Task: estimate the DFT (LDA) result for K2ClI [C2/m].
Answer: enthalpy of formation -1.93 eV atom⁻¹

Task: estimate the PET-OMat-S (machine-learned potential) result for CoNiGeSi [Pmn2_1] (m/n superlattice, m = 2, n = 2).
Answer: mean atomic volume 12.7 Å3/atom

Q: What does DFT (r2SCAN) give for ZrWSn2S8 [C2/m]?
A: The near-Fermi-level density of states (DOS, window half-width ≈ 0.4 eV) is 0.357 states/eV per atom.

Task: estimate the revPBE result for BaFCl [P4/nmm].
Answer: hole effective mass mh* harmonically averaged over directions 1.956 m0

Q: What does MACE-MPA-0 (machine-learned potential) give for AlCdC2Ni6 [P4/mmm] (m/n superlattice, m = 1, n = 1)?
A: The enthalpy of formation is -0.11 eV atom⁻¹.

Q: What does PET-MAD-S 1.6 (machine-learned potential) give for Y3Ge2F [P-4m2]?
A: The mean atomic volume is 23.8 Å3/atom.

Q: What does PET-OMat-S (machine-learned potential) give for CaLaPbSn5 [Pmmm] (m/n superlattice, m = 2, n = 2)?
A: The bulk modulus K is 46 GPa.

Task: estimate the MS2 result for Na2Sb2S3Te [Cm].
Answer: CBM effective mass 0.24 m0

Task: estimate the DFT (PBE) result for ScInAlN3 [Cm].
Answer: mean atomic volume 13.5 Å3/atom

Task: estimate the DFT (PBEsol) result for Zr4CN3 [C2/m].
Answer: mean atomic volume 12.1 Å3/atom

Task: estimate the DFT (PBEsol) result for Pt2NiPdSi2 [P-4m2] (m/n superlattice, m = 1, n = 1).
Answer: near-Fermi-level density of states (DOS, window half-width ≈ 0.4 eV) 0.425 states/eV per atom

Task: estimate the DFT (PBE) result for paraelectric LiNbO3.
Answer: cell length a 5.223 Å, c 13.79 Å, density 4.521 g/cm³, ⟨dNN⟩ 1.988 Å and average distance between Nb and its 6 nearest neighbours 1.996 Å
In experiments on it, a = 5.138, c = 13.499 Å (diffraction). In experiments on LiNbO3 (trigonal, R3c), the density is 4.644 g/cm³ (293 K).

Task: estimate the Stillinger-Weber (force field) result for Cd4S2TeSe [P-4m2] (m/n superlattice, m = 3, n = 3).
Answer: mean atomic volume 27.6 Å3/atom

Task: estimate the RPBE result for MoWSSe3 [P3m1] (1 + 1 superlattice).
Answer: CBM effective mass 0.55 m0

Q: What does DFT (PBEsol) give for LiGaSeS [P2/c] (m/n superlattice, m = 2, n = 2)?
A: The hole effective mass mh* harmonically averaged over directions is 0.542 m0.

Task: estimate the DFT (LDA) result for a 2D sheet of Bi2Se2Te (2L, parallel orientation, Se eclipsing Se).
Answer: ionization energy 5.86 eV